{"compound": "Ra2ZrSnO6", "space_group": "Fm-3m", "system": "+2% biaxial strain in the (001) plane", "method": "HSE06", "calculated band gap [eV]": 5.13}
{"compound": "orthorhombic CsCuS", "space_group": "No. 63", "system": "+2.4% uniaxial strain along [010]", "method": "r2SCAN", "lattice constant a [Å]": 5.291, "lattice constant b [Å]": 15.28, "lattice constant c [Å]": 5.053, "density [g/cm³]": 3.715, "mean distance to the nearest neighbour [Å]": 2.641, "shortest distance from S to its first shell of neighbours [Å]": 2.150}
{"compound": "monoclinic In4Al2AsPSb4", "space_group": "No. 5", "method": "MN12-SX", "calculated band gap [eV]": 0.36}
{"compound": "orthorhombic WRu3N4", "space_group": "No. 25", "method": "PBEsol", "volume [Å³/atom]": 10.0}
{"compound": "rhombohedral Hf2PdN", "space_group": "No. 166", "method": "r2SCAN", "resistivity times mean free path, ρλ (in the basal plane) [10⁻¹⁶ Ω m²]": 9.588}
{"compound": "8H-zinc sulfide", "space_group": "No. 186", "system": "at 12 GPa", "method": "r2SCAN", "remark": "without LO-TO splitting", "top optical phonon [cm-1]": 398, "observed": "ZnS (F-43m) at ambient pressure: highest zone-centre phonon 277 cm⁻¹ (Raman scattering at room temperature)"}
{"compound": "tetragonal Co5Li", "space_group": "No. 123", "method": "r2SCAN", "energy of formation [eV/atom]": 0.08}
{"compound": "magnesite (magnesium carbonate)", "method": "PET-OMat-S (machine-learned potential)", "mean lattice thermal conductivity at 300 K [W/(m K)]": 14.49, "lattice thermal conductivity across the c axis at 300 K [W/(m K)]": 14.74, "lattice thermal conductivity along the c axis at 300 K [W/(m K)]": 13.98, "mean lattice thermal conductivity at 300 K with a single isotope of each element [W/(m K)]": 14.82, "observed": "thermal conductivity 7.32 W/(m K) (polycrystal, 99% dense, 308 K, steady state), thermal conductivity 5.84 W/(m K) (magnesite, 293 K), thermal conductivity 5.83 W/(m K) (magnesite)"}
{"compound": "hexagonal SrIn5", "space_group": "No. 191", "system": "+1.12% shear strain between [11-20] and [0001]", "method": "HSE06", "density of states within about 0.2 eV of the Fermi level [states/eV per atom]": 0.482, "energy relative to the unstrained cell [meV/atom]": 0.209, "shear stress [GPa]": 0.207}
{"compound": "tetragonal CsRbInGaO4", "space_group": "No. 82", "system": "at 9 GPa", "method": "r2SCAN", "remark": "without LO-TO splitting", "top optical phonon [cm-1]": 778}
{"compound": "tetragonal NaInGeO4", "space_group": "No. 82", "method": "r2SCAN", "density [g/cm³]": 4.045, "mean distance to the nearest neighbour [Å]": 1.881, "lattice constant a [Å]": 5.039, "lattice constant c [Å]": 8.876, "mean distance from the In site to its 4 nearest neighbours [Å]": 2.043}
{"compound": "monoclinic In3Al2GaSb6", "space_group": "No. 12", "method": "r2SCAN", "elastic Debye temperature [K]": 204.5}
{"compound": "trigonal CuLuSe2", "space_group": "No. 156", "system": "on the lattice of CuGaSe2", "method": "HSE06", "lowest optical phonon at the zone centre (negative if imaginary) [cm⁻¹]": 46.36}
{"compound": "monoclinic ordered As2Se1.5Te1.5", "space_group": "No. 8", "system": "-1% biaxial strain in the (100) plane", "method": "r2SCAN+D3(BJ)", "lattice constant a [Å]": 19.83, "lattice constant b [Å]": 3.865, "lattice constant c [Å]": 6.704, "density [g/cm³]": 5.984, "mean distance to the nearest neighbour [Å]": 2.684, "shortest distance from Se to its first shell of neighbours [Å]": 2.513}
{"compound": "Ga2Al3P3Sb2", "space_group": "R3m", "method": "r2SCAN", "energy of formation [eV/atom]": -0.42}
{"compound": "trigonal Sc2InAl3N6", "space_group": "No. 156", "method": "DD-RSH-CAM", "calculated band gap [eV]": 2.90}
{"compound": "trigonal RbPbIrH6", "space_group": "No. 156", "method": "LDA", "mean electronic relative permittivity": 5.347, "long-wavelength refractive index (mean over directions)": 2.312, "birefringence (extraordinary less ordinary index)": -0.574}
{"compound": "cubic Cu3AsS4", "space_group": "No. 215", "method": "PET-OMat-S (machine-learned potential)", "energy of formation [eV/atom]": -0.20, "observed": "Cu3AsS4 (enargite, Pmn21): formation enthalpy -179 kJ/mol (298.15 K)"}
{"compound": "orthorhombic IrAsTe", "space_group": "No. 31", "system": "-2% biaxial strain in the (100) plane", "method": "SevenNet-0 (machine-learned potential)", "volume [Å³/atom]": 20.9}
{"compound": "monoclinic Rb2BaSn2Te4", "space_group": "No. 12", "method": "PBEsol", "remark": "doubtful", "hole mass (harmonic mean over directions) [m_e]": 0.706}
{"compound": "tetragonal ScCu2NiB", "space_group": "No. 123", "system": "on the lattice of ScIr2NiB", "method": "LDA", "density of states within about 0.2 eV of the Fermi level [states/eV per atom]": 0.559, "largest spin moment on one atom [μB]": 0.000}
{"compound": "trigonal Ge2Te3", "space_group": "No. 162", "method": "BEEF-vdW", "energy of formation [eV/atom]": -0.03}
{"compound": "GeSe", "space_group": "R-3m", "method": "rVV10", "volume [Å³/atom]": 25.3, "observed": "GeSe (Pnma): volume 22.57 Å³/atom (diffraction)"}
{"compound": "Al5N2As3", "space_group": "R3m", "method": "r2SCAN", "remark": "doubtful: two programs disagree under PBEsol", "lattice constant c [Å]": 45.41}